Computed values

[LDA] GeN4SiSn [No. 11], (010) slab, 4.7 Å thick film (remark: doubtful: the gap is so narrow that the bands may be crossed or inverted): theoretical minimum direct band gap = 0.105 eV
[HSE06@PBE] zinc-blende cadmium sulphide [No. 216], (110) slab, 6.3 Å thick film: theoretical minimum direct band gap = 2.596 eV [expt.: bulk CdS (sphalerite, F-43m): band gap = 2.4 eV]
[PBE] C2SiTi [No. 156], (11-20) slab, 6.4 Å thick film: theoretical minimum direct band gap = 0.902 eV
[HSE06@PBE] 2H-SiC [P63mc], (10-10) surface, 13.3 Å film, hydrogen-capped: theoretical minimum direct band gap = 3.975 eV [expt.: bulk SiC (cubic, F-43m): smallest direct gap = 6.0 eV (300 K)]
[HSE06@PBE] perovskite BaZrS3 [Pnma], (001) surface, 13.9 Å film: theoretical minimum direct band gap = 2.093 eV [expt.: bulk BaZrS3 (Pnma): band gap = 1.92 eV (single crystal, 295 K, band-to-band photoluminescence)]
[LDA] Sb2SeTe2 [No. 160]: theoretical minimum direct band gap = 0.168 eV [expt.: Sb2SeTe2 (alloy, R-3m): band gap = 0.24 eV (300 K, infrared transmission)]
[PBE+D3(BJ)] ordered Cd0.5Mg0.5Cl2 [No. 12]: theoretical minimum direct band gap = 4.102 eV
[HSE06@PBE] 6H-ZnS [P63mc]: theoretical minimum direct band gap = 3.197 eV [expt.: band gap = 3.84 eV (6H)]
[HSE06@PBE] WMoSe3Te [Pmn21], sheet, 1 layer: theoretical minimum direct band gap = 1.849 eV
[HSEsol] wurtzite indium(III) arsenide, (11-20) slab, 4.3 Å thick film: theoretical minimum direct band gap = 2.432 eV [expt.: InAs (wurtzite, P63mc): band gap = 0.44 eV (nanostructure, 300 K, polarized photocurrent spectroscopy)]
[r2SCAN] BrClN2Zr2 [No. 160], 2D form, 3 layers thick: theoretical minimum direct band gap = 1.938 eV
[HSE06+D3(BJ)-ATM] SnO [Pmn21], sheet, 1 layer: theoretical minimum direct band gap = 3.671 eV [expt.: bulk SnO (P4/nmm): smallest direct gap = 2.27 eV]
[HSE06@PBE] SnGe2SeTe2 [P3m1], (11-20) surface, 6.3 Å film: theoretical minimum direct band gap = 1.207 eV
[PBE+D3] AsPSiZn [No. 160], (11-20) slab, 5.8 Å thick film (remark: doubtful: the gap is so narrow that the bands may be crossed or inverted): theoretical minimum direct band gap = 0.162 eV
[r²SCAN+D3(BJ)] ordered WS1.5Te0.5 [No. 31]: theoretical minimum direct band gap = 1.415 eV
[PBE+D3(BJ)] ordered MoS1.5Te0.5 [No. 8]: theoretical minimum direct band gap = 1.161 eV